Computed values

RPBE predicts that FeCoPdNi [Pmmm, orthorhombic] has a density of states within about 0.2 eV of the Fermi level of 0.801 states/eV per atom, a spin polarisation near the Fermi level of -62.66 % and a largest spin moment on one atom of 3.043 μB.
SevenNet-l3i5 (machine-learned potential) gives Ba₃ZrSn₂O₉ [P4/mmm, tetragonal] a volume of 14.9 Å³ per atom.
GFN1-xTB (tight binding) predicts that Ti7SiC8 [P3m1] (remark: without LO-TO splitting) has a top optical phonon of 811 cm⁻¹.
r2SCAN+rVV10 gives Sc₂Ge₂Te₅ [P3̄m1, trigonal] (ε_biax = -1% in the (0001) plane) a mean electron mass of 0.53 electron masses.
DFT-PBEsol predicts that delta2-MoN (uniaxial strain ∥ [11̄00]: -2%) has a density of states within about 0.2 eV of the Fermi level of 0.458 states/eV per atom and a mean Fermi velocity of 7.101 10⁵ m/s.
revPBE+D3(BJ) gives cuprite Cu₂O a lowest optical phonon at the zone centre (negative if imaginary) of 63.24 cm⁻¹.
DFT-PBEsol gives CuRh₂O₄ [Fd3̄m, cubic] (uniaxial strain ∥ [110]: +0.75%) (remark: doubtful) a density of states within about 0.4 eV of the Fermi level of 0.642 states/eV per atom, a spin polarisation near the Fermi level of -27.49 % and a uniaxial stress, positive in tension of 0.514 GPa.
DFT-PBE predicts that Ta₃B₂Si [P3̄m1, trigonal] (uniaxial strain ∥ [0001]: +0.8%) has a density of states within about 0.2 eV of the Fermi level of 0.395 states/eV per atom.
PBE+U gives Co₂SO₄F₂ [C2/c, monoclinic] a volume of 11.0 Å³ per atom.
DFT (LDA) gives ordered Sc₀.₅In₀.₅N [R3̄m, rhombohedral] an energy of formation of -1.14 eV per atom.
DFT-PBE predicts that MgO [P6₃/mmc, hexagonal] (remark: doubtful: it includes the strain energy of another functional's geometry) has an energy relative to the wurtzite structure of 390.3 meV/atom.
DFT-PBEsol predicts that BaH₂ [Fm3̄m, cubic] has a volume of 20.2 Å³ per atom. In experiments on BaH2 (Pnma), the volume is 18.54 Å³/atom (diffraction).
DFT-PBEsol gives Ga₂AlAs₂Sb [Imm2, orthorhombic] (remark: without LO-TO splitting) a top optical phonon of 354 cm⁻¹.
Stillinger-Weber (force field) gives ordered Cd₀.₅Hg₀.₅S [P4̄m2, tetragonal] a shear modulus (Hill average) of 32.34 GPa, a Young's modulus (Hill average) of 83.16 GPa, an elastic constant C11 of 110.7 GPa, an elastic constant C12 of 34.88 GPa, an elastic constant C13 of 47.77 GPa and an elastic constant C33 of 99.89 GPa.
DFT (r2SCAN) gives Rb₂HCl [P4/mbm, tetragonal] a calculated band gap of 3.82 eV.
PBE+SOC gives Rh (pressure: 15 GPa) a density of states within about 0.2 eV of the Fermi level of 1.281 states/eV per atom and a mean Fermi velocity of 6.060 10⁵ m/s.
PBE+U predicts that ScMnGe2O7 [Cmme] has a lattice constant a of 7.862 Å, a lattice constant b of 12.79 Å and a lattice constant c of 4.824 Å.
DFT-PBEsol gives Y2ZrO5 [C2/c] (+1.5% biaxial strain in the (001) plane) a lattice constant a of 11.89 Å, a lattice constant b of 5.570 Å, a lattice constant c of 7.584 Å, a density of 5.088 g/cm³, a mean distance to the nearest neighbour of 2.126 Å and a shortest distance from Zr to its first shell of neighbours of 2.095 Å.
DFT-PBE predicts that Ru₂CoAl₃ [P3̄m1, trigonal] has a resistivity times mean free path, ρλ (along c) of 8.493 10⁻¹⁶ Ω m².
DFT-PBEsol gives BAl₂As₃ [P3m1, trigonal] an elastic constant C33 of 193.1 GPa and an elastic constant C44 of 40.09 GPa.
PET-OMat-S (machine-learned potential) gives FeRhPtAl [Pmmm, orthorhombic] (uniaxial strain ∥ [010]: +3%) an energy relative to the unstrained cell of 6.524 meV/atom and a uniaxial stress, positive in tension of 5.047 GPa.
PBE+D3 gives hexagonal GaTe [P6₃/mmc, hexagonal] a volume of 31.1 Å³ per atom. Measurements on GaTe (C2/m) find a volume of 29.94 Å³/atom (diffraction).
GW (G0W0 from PBE) gives MgI₂ [P6₃/mmc, hexagonal] a calculated smallest direct gap of 3.341 eV.
DFT-PBE predicts that zincblende AlP (strained +1.12% in shear between [110] and [001]) (remark: without LO-TO splitting) has a top optical phonon of 435 cm⁻¹. Experimentally, unstrained AlP (sphalerite, F-43m) has a zone-centre TO phonon of 439 cm⁻¹ (298 K).
revPBE predicts that ordered Ti₀.₇₅Hf₀.₂₅ [P6₃/mmc, hexagonal] has a calculated band gap of 0.00 eV.
DFT-PBE predicts that rhombohedral BaTiO₃ (uniaxial strain ∥ [0001]: -2%) has a mean electronic relative permittivity of 5.697, a long-wavelength refractive index (mean over directions) of 2.387 and a birefringence (extraordinary less ordinary index) of -0.140. Experimentally, unstrained BaTiO3 (P4mm) has an electronic permittivity of 5.76 (approximate, square of visible refractive index 2.4). Experimentally, unstrained BaTiO3 (phase not stated) has a refractive index of 2.4 (single crystal, at 589 nm, described as isotropic). Experimentally, unstrained BaTiO3 (tetragonal, P4mm) has a size of the birefringence of 0.073 (single crystal, 293 K, average of four crystals, optically negative).
EAM (force field) predicts that Au₂Ag₃Pd₃ [P4mm, tetragonal] has a lowest optical phonon at the zone centre (negative if imaginary) of 70.10 cm⁻¹.
DFT (r2SCAN) gives matlockite-type SrFBr [P4/nmm] (-3% uniaxial strain along [110]) (remark: doubtful) a hole mass (harmonic mean over directions) of 4.263 m_e.
DFT (r2SCAN) gives TaWN2 [P4/mmm] (on the lattice of TaNbN2) a calculated band gap of 0.00 eV.
SevenNet-0 (machine-learned potential) predicts that InGaNAs [R3m, rhombohedral] has a lowest optical phonon at the zone centre (negative if imaginary) of 38.51 cm⁻¹.
DFT (r2SCAN) predicts that ordered Sn₀.₁₂₅Si₀.₃₇₅Ge₀.₅ [Cc, monoclinic] has a volume of 22.9 Å³ per atom.
AM05 gives Pb₂SnTiO₆ [R3m, rhombohedral] a hole mass (harmonic mean over directions) of 0.748 m_e.